HfZrTa2O8 (space group C222) by PBE → mean atomic volume 13.8 Å³/atom
zincblende ZnS (space group F-43m) by PET-OMat-S (machine-learned potential) → mean atomic volume 20.2 Å³/atom [lab value: volume = 19.09 Å³/atom (diffraction)]
Zn4Hg2SeSTe4 (space group C2) by Stillinger-Weber (force field) → mean atomic volume 27.6 Å³/atom
HfZr2TiO8 (space group C222), +0.8% uniaxial strain parallel to [001] by PET-OMat-S (machine-learned potential) → mean atomic volume 13.8 Å³/atom
Ge2ZrSnO6 (space group R3m), +1% equibiaxial strain in (10-10) by LAK → mean atomic volume 14.5 Å³/atom
ordered W0.75Mo0.25O3 (space group I4mm), -0.8% uniaxial strain parallel to [001] by r2SCAN → mean atomic volume 14.0 Å³/atom
Zr2TiO6 (space group Immm) by SevenNet-l3i5 (machine-learned potential) → mean atomic volume 10.7 Å³/atom
TiTaSi2 (space group Pm), under 5 GPa pressure by PBE → mean atomic volume 14.9 Å³/atom